In2SSe2 (P-3m1, #164) (biaxial ε∥ = +2%, (0001) plane) was studied in PBE+D3(BJ), where its average volume per atom equals 25.1 Å^3/atom. In experiments on unstrained SiC (P3m1), the volume is 10.35 Å³/atom (diffraction). Within SevenNet-l3i5 (machine-learned potential), 21R-SiC (uniaxial strain ∥ [1-100]: +4.5%) is found to have an average volume per atom of 10.7 Å^3/atom. As measured, K2S (Fm-3m) has a volume of 33.65 Å³/atom (diffraction). Within LDA, antifluorite K2S is found to have an average volume per atom of 31.1 Å^3/atom. RuCuAl4 (Cmmm, #65) was studied in r²SCAN, where its average volume per atom equals 13.9 Å^3/atom. NbRu2IrO8 (Cmm2, #35) was studied in PET-OMat-S (machine-learned potential), where its average volume per atom equals 11.2 Å^3/atom. Within PET-MAD-S 1.6 (machine-learned potential), TiW3 (Ama2, #40) is found to have an average volume per atom of 16.2 Å^3/atom. Within GGA-PBEsol, Bi2RuAlO6 (Fm-3m, #225) is found to have an average volume per atom of 11.4 Å^3/atom. ZnAl (R-3m, #166) was studied in GGA-PBE, where its average volume per atom equals 15.9 Å^3/atom. As measured, unstrained BP (F-43m) has a volume of 11.68 Å³/atom (diffraction). zinc-blende BP (F-43m, #216) (biaxial ε∥ = +2.4%, (110) plane) was studied in LDA, where its average volume per atom equals 11.8 Å^3/atom. NaBiHf2O6 (P4/mmm, #123) was studied in GGA-PBEsol, where its average volume per atom equals 13.4 Å^3/atom. W3MoO12 (Pmm2, #25) (biaxial ε∥ = -2.4%, (001) plane) was studied in WC, where its average volume per atom equals 13.6 Å^3/atom. Within GGA-PBE, CoNiGeSi (P21, #4) is found to have an average volume per atom of 12.0 Å^3/atom. When BiSe (Fm-3m) is measured, the volume is 26.87 Å³/atom (diffraction). Within r²SCAN, BiSe (Fm-3m, #225) is found to have an average volume per atom of 28.7 Å^3/atom. Within GGA-PBEsol, Ti2Ta2Co5Ni (P4mm, #99) (uniaxial strain ∥ [001]: +1%) is found to have an average volume per atom of 12.7 Å^3/atom. B2NP (P-6m2, #187) was studied in r2SCAN+rVV10, where its average volume per atom equals 12.4 Å^3/atom. Ga4Sb3Bi (Amm2) was studied in GGA-PBE, where its average volume per atom equals 30.8 Å^3/atom. Within SevenNet-l3i5 (machine-learned potential), Ti7NiSi8 (Pm) (+2.4% biaxial strain in the (001) plane) is found to have an average volume per atom of 15.0 Å^3/atom. Within r2SCAN+rVV10, Pb2Zr2N3F3 (Pmmm, #47) (at p = 10 GPa) is found to have an average volume per atom of 14.0 Å^3/atom. Within CHGNet 0.3.0 (machine-learned potential), SiGe (Cc, #9) (biaxial ε∥ = -2%, (010) plane) is found to have an average volume per atom of 21.8 Å^3/atom. Cu2InAlS4 (P-3m1, #164) was studied in r²SCAN, where its average volume per atom equals 20.6 Å^3/atom. Within MACE-MPA-0 (machine-learned potential), Pd2GeSi (P21/m, #11) is found to have an average volume per atom of 15.5 Å^3/atom. Within GGA-PBE, Mn3Al (Fm-3m, #225) (remark: not the ground state) is found to have an average volume per atom of 11.7 Å^3/atom. Within GGA-PBE, FePd (R-3m, #166) is found to have an average volume per atom of 13.9 Å^3/atom. GaAl2N3 (Cmc21, #36) (biaxial ε∥ = -2.4%, (001) plane) was studied in GGA-PBEsol, where its average volume per atom equals 10.4 Å^3/atom. Experimentally, unstrained CaMg2Sb2 (P-3m1) has a volume of 28.51 Å³/atom (diffraction). CaMg2Sb2 (P-3m1, #164) (uniaxial strain ∥ [1-100]: +2.4%) was studied in GGA-PBEsol, where its average volume per atom equals 28.1 Å^3/atom. HfZr3C3N (R3m, #160) was studied in GGA-PBEsol, where its average volume per atom equals 12.4 Å^3/atom. Experimentally, unstrained Se (P21/c) has a volume of 29.81 Å³/atom (299 K, diffraction). Within r2SCAN+D3(BJ), monoclinic Se (P21/c, #14) (biaxial ε∥ = -0.5%, (001) plane) is found to have an average volume per atom of 30.3 Å^3/atom. Within CHGNet 0.3.0+D3(BJ) (machine-learned potential), Sc2InN3 (P-3m1, #164) (uniaxial strain ∥ [0001]: +1%) is found to have an average volume per atom of 11.6 Å^3/atom. In experiments on Y3TaO7 (C2221), the volume is 13.17 Å³/atom (diffraction). weberite-type Y3TaO7 (C2221, #20) was studied in MACE-MPA-0 (machine-learned potential), where its average volume per atom equals 13.7 Å^3/atom. Within GGA-PBEsol, YAl3Sb4 (Pmm2, #25) (remark: doubtful: it relaxed to a cell whose proportions differ from the given one's by over 8%) is found to have an average volume per atom of 29.4 Å^3/atom. Within GGA-PBEsol, WMoGeSi3 (Pm, #6) is found to have an average volume per atom of 13.7 Å^3/atom. Within GGA-PBEsol, MgZn3O4 (I-42m) (+2.4% biaxial strain in the (001) plane) is found to have an average volume per atom of 11.9 Å^3/atom.